First-principles data

As measured, GeBi2Te4 (alloy, R-3m) has a band gap of 0.18 eV (10 K, photon-energy-dependent ARPES). Calculations on GeBi2Te4 (#160) with HSE12+SOC (remark: doubtful: the gap is so narrow that the bands may be crossed or inverted) yield a calculated electronic band gap of 0.03 eV. Calculations on W2Mo2Te7Se (Pm) with rVV10 yield a formation energy of -0.12 eV per atom. With PBEsol, we obtain for Mg3SOSe (#9) a highest Γ-point phonon frequency of the simulation cell of 514.4 1/cm and an energy of mixing ΔE_mix (reference states: Mg3S2Se and Mg3O2Se, both in space group Cc) of 42.23 meV/atom. Calculations on AlBAsSb (#25) (uniaxial [001] strain of +4.5%) with PBEsol yield a DOS within ~0.2 eV of EF of 0.222 states/eV per atom, a Fermi-surface average of vF of 4.250 10⁵ m/s, a free-carrier plasma energy averaged over all directions of 2.591 eV, an orientation-averaged ρλ product of 38.05 10⁻¹⁶ Ω m², a strain-induced change in total energy of 14.45 meV/atom and an axial stress under uniaxial loading (tensile positive) of 3.989 GPa.